TaNbSb<sub>2</sub> (space group Imm2, no. 44) | PW91 | ΔH<sub>f</sub>: -0.07 eV atom⁻¹
Nb3CN2 (space group Pmmn), -3% biaxial strain in the (001) plane, other dimensions held | PBE | avg. NN distance r<sub>NN</sub>: 2.151 Å | minimum first-shell distance around C: 2.149 Å | d<sub>max</sub> from C to its first coordination shell: 2.169 Å
Ba2ZrSnO6 (space group P4/mmm), -0.5% biaxial strain in the (001) plane | PBEsol | lattice parameter a: 4.154 Å | cell length c: 8.302 Å | ρ<sub>calc</sub>: 6.731 g/cc | avg. NN distance r<sub>NN</sub>: 2.239 Å | minimum first-shell distance around Sn: 2.057 Å | d<sub>max</sub> from Sn to its first coordination shell: 2.077 Å
diarsenic triselenide (As<sub>2</sub>Se<sub>3</sub>), 2D sheet, uniaxial ε = +1.6% along the shortest lattice translation | PET-MAD-S 1.6 (machine-learned potential) (remark: doubtful: it relaxed to a cell whose proportions differ from the given one's by over 8%; without LO-TO splitting) | highest-frequency Γ mode without LO–TO splitting: 286 1/cm
Ga<sub>3</sub>SbS<sub>4</sub> (space group I4/mmm, no. 139) | r2SCAN | lattice parameter a: 5.430 Å | cell length c: 10.72 Å | ρ<sub>calc</sub>: 4.826 g/cc | avg. NN distance r<sub>NN</sub>: 2.663 Å | minimum first-shell distance around S: 2.624 Å | d<sub>max</sub> from S to its first coordination shell: 2.734 Å
CsKCl<sub>2</sub> (space group Cmcm, no. 63) | PET-MAD-S 1.6 (machine-learned potential) (remark: without LO-TO splitting) | highest-frequency Γ mode without LO–TO splitting: 193 1/cm
Ga<sub>2</sub>CO (space group P3m1, no. 156), ε_[11-20] = -1.5%, uniaxial | PBEsol | lattice parameter a: 3.305 Å | cell length c: 5.242 Å | ρ<sub>calc</sub>: 5.669 g/cc | avg. NN distance r<sub>NN</sub>: 1.963 Å | minimum first-shell distance around O: 2.032 Å | d<sub>max</sub> from O to its first coordination shell: 2.115 Å
3R-tungsten(IV) sulfide (space group R3m, no. 160) | PET-OMat-S+D3(BJ) (machine-learned potential) | volume: 17.6 Å³ per atom; vs experiment: volume 17.74 Å³/atom (diffraction)